Ni [Fm-3m, #225] by PBE → electronic density of states near the Fermi level (within about 0.2 eV) 1.695 states/eV per atom, average Fermi velocity 2.758 10⁵ m/s, degree of spin polarisation around E_F -79.49 %, Voigt–Reuss–Hill shear modulus 93.83 GPa, Young's modulus (Voigt–Reuss–Hill average) 242.9 GPa, c11 274.3 GPa; vs experiment: shear modulus 78 GPa (approximate), Young's modulus 218 GPa (mean of published measurements), C11 248.1 GPa (fcc, 298 K)
PtVTe4 [P2/m, #10] by rVV10 → electronic density of states near the Fermi level (within about 0.2 eV) 0.616 states/eV per atom, degree of spin polarisation around E_F 47.40 %, maximum site-projected spin moment 1.593 Bohr magnetons
Ga2AlInN2As2 [P3m1] by r²SCAN+rVV10 → electronic density of states near the Fermi level (within about 0.2 eV) 0.173 states/eV per atom
alpha-MnTe, -2% biaxial strain in the (0001) plane by PBEsol (remark: doubtful) → electronic density of states near the Fermi level (within about 0.2 eV) 0.160 states/eV per atom
TiO [P42/mmc], at 10 GPa by r2SCAN (remark: doubtful) → electronic density of states near the Fermi level (within about 0.2 eV) 0.470 states/eV per atom
ZnCu [Pm-3m, #221], on the lattice of AuZn by PBEsol → electronic density of states near the Fermi level (within about 0.2 eV) 0.279 states/eV per atom, average Fermi velocity 13.14 10⁵ m/s, directionally averaged bare plasma frequency 9.080 eV, orientationally averaged ρλ figure of merit 7.899 10⁻¹⁶ Ω m²
SnTaS8 [P422, #89] by MS2 → electronic density of states near the Fermi level (within about 0.2 eV) 0.182 states/eV per atom
RuRhCo2 [P4/mmm] by r2SCAN → electronic density of states near the Fermi level (within about 0.2 eV) 1.281 states/eV per atom, average Fermi velocity 3.180 10⁵ m/s, degree of spin polarisation around E_F 1.13 %, maximum site-projected spin moment 1.821 Bohr magnetons
PtMg [P213, #198], -1% biaxial strain in the (001) plane by PBE → electronic density of states near the Fermi level (within about 0.2 eV) 0.405 states/eV per atom, E_strained − E_unstrained 1.529 meV per atom, average in-plane normal stress (+ tensile, − compressive) -1.522 GPa
TaP [P-6m2, #187] by PBE → electronic density of states near the Fermi level (within about 0.2 eV) 0.143 states/eV per atom
CoMnB8 [P2/m, #10], +3% biaxial strain in the (001) plane, other dimensions held by vdW-DF-cx → electronic density of states near the Fermi level (within about 0.2 eV) 0.439 states/eV per atom, degree of spin polarisation around E_F -2.93 %, maximum site-projected spin moment 0.562 Bohr magnetons
ZnMg3N [Pm-3m, #221] by SCAN → electronic density of states near the Fermi level (within about 0.2 eV) 0.319 states/eV per atom
TiHfSiGe [Pmm2, #25] by PBE → electronic density of states near the Fermi level (within about 0.2 eV) 0.514 states/eV per atom
Nb2Si3C5 [R3m, #160], at 4 GPa by LDA → electronic density of states near the Fermi level (within about 0.2 eV) 0.244 states/eV per atom
ThNiPb [P-62m] by AM05 → electronic density of states near the Fermi level (within about 0.2 eV) 0.803 states/eV per atom
In3GaP4 [I422] by PBE → electronic density of states near the Fermi level (within about 0.2 eV) 0.533 states/eV per atom
Ir2CoSi6 [P-3m1, #164], +2% uniaxial strain along [1-100], other dimensions held by vdW-DF → electronic density of states near the Fermi level (within about 0.2 eV) 0.346 states/eV per atom
TaHfGeO6 [Imm2, #44] by WC → electronic density of states near the Fermi level (within about 0.2 eV) 0.093 states/eV per atom
SmPtGa3 [I-4m2] by PBE → electronic density of states near the Fermi level (within about 0.2 eV) 1.869 states/eV per atom, degree of spin polarisation around E_F 74.98 %, maximum site-projected spin moment 5.416 Bohr magnetons
Sn4NbSc [F222, #22], +3% biaxial strain in the (010) plane by PBE → electronic density of states near the Fermi level (within about 0.2 eV) 0.527 states/eV per atom, E_strained − E_unstrained 26.20 meV per atom, average in-plane normal stress (+ tensile, − compressive) 5.894 GPa
HgSiN2 [P3m1, #156], at 2.5 GPa by AM05 (remark: doubtful) → electronic density of states near the Fermi level (within about 0.2 eV) 0.084 states/eV per atom
VTiGe2Si2 [C2, #5] by LDA → electronic density of states near the Fermi level (within about 0.2 eV) 0.362 states/eV per atom
Ni2In-type NiMnGe, +3% uniaxial strain along [1-100] by PBE → electronic density of states near the Fermi level (within about 0.2 eV) 0.719 states/eV per atom, degree of spin polarisation around E_F -21.75 %, maximum site-projected spin moment 2.951 Bohr magnetons, E_strained − E_unstrained 5.935 meV per atom, uniaxial stress (tension positive) 4.989 GPa
TiPS3 [R-3, #148], +2% biaxial strain in the (0001) plane, other dimensions held by LDA → electronic density of states near the Fermi level (within about 0.2 eV) 0.541 states/eV per atom, degree of spin polarisation around E_F 8.69 %, maximum site-projected spin moment 0.382 Bohr magnetons
CSi7 [Amm2], +1% uniaxial strain along [010], other dimensions held by AM05 → electronic density of states near the Fermi level (within about 0.2 eV) 0.105 states/eV per atom
RuW7 [P-4m2, #115] by PBEsol (remark: doubtful) → electronic density of states near the Fermi level (within about 0.2 eV) 0.686 states/eV per atom
SnGeTe4 [Cmmm, #65] by PBEsol → electronic density of states near the Fermi level (within about 0.2 eV) 0.912 states/eV per atom
NbTa2Ge3 [P-3m1, #164] by LDA → electronic density of states near the Fermi level (within about 0.2 eV) 0.649 states/eV per atom
SnNi2Mg [Fm-3m, #225] by r2SCAN → electronic density of states near the Fermi level (within about 0.2 eV) 0.483 states/eV per atom, average Fermi velocity 6.684 10⁵ m/s, Voigt–Reuss–Hill shear modulus 54.76 GPa, Young's modulus (Voigt–Reuss–Hill average) 144.0 GPa, c11 165.5 GPa, c12 112.0 GPa
MoZr3N4 [Cmmm, #65], at 3 GPa by LDA → electronic density of states near the Fermi level (within about 0.2 eV) 0.313 states/eV per atom
SrCs3 [Pm-3m, #221], on the lattice of Rb3Sr by PBEsol+SOC → electronic density of states near the Fermi level (within about 0.2 eV) 1.337 states/eV per atom, average Fermi velocity 2.935 10⁵ m/s
Hf3Ge2 [P4/mbm, #127] by optB88-vdW → electronic density of states near the Fermi level (within about 0.2 eV) 0.710 states/eV per atom